Simulation summary

## Cs4IrS4 (C2/m), -1.5% uniaxial strain along [100]
DFT (PBEsol) results
remark: not the ground state
net magnetic moment μ: 0.33 μ_B/atom

## Ba2MnTeO6 (P4/mmm)
HSE06 hybrid DFT results
average volume per atom: 14.0 A^3/atom
experimental value: Ba2MnTeO6 (Fm-3m): volume 13.91 Å³/atom (diffraction)

## Pt3Fe3Cu2 (Cmmm)
r2SCAN meta-GGA results
average volume per atom: 13.4 A^3/atom

## Rb2PtC6N6 (P-31m), on the lattice of K2PtC6N6
DFT (PBEsol) results
single-crystal elastic constant C11: 9.77 GPa
single-crystal elastic constant C12: 25.35 GPa
single-crystal elastic constant C13: 19.60 GPa
single-crystal elastic constant C33: 23.50 GPa
single-crystal elastic constant C44: 9.41 GPa